{"compound": "C8H11Cl3CuN4O3", "space_group": "P-1", "method": "r²SCAN+rVV10", "mean atomic volume [Å3/atom]": 11}
{"compound": "Ga", "space_group": "C2/m", "method": "DFT (r2SCAN)", "mean atomic volume [Å3/atom]": 18, "observed": "Ga (Cmcm): volume 18.68 Å³/atom (257 K, diffraction)"}
{"compound": "AlBr6KMg", "space_group": "P-31c", "method": "r²SCAN+rVV10", "mean atomic volume [Å3/atom]": 30}
{"compound": "AgIn2Ti", "space_group": "P4/mmm", "method": "DFT (r2SCAN)", "mean atomic volume [Å3/atom]": 19}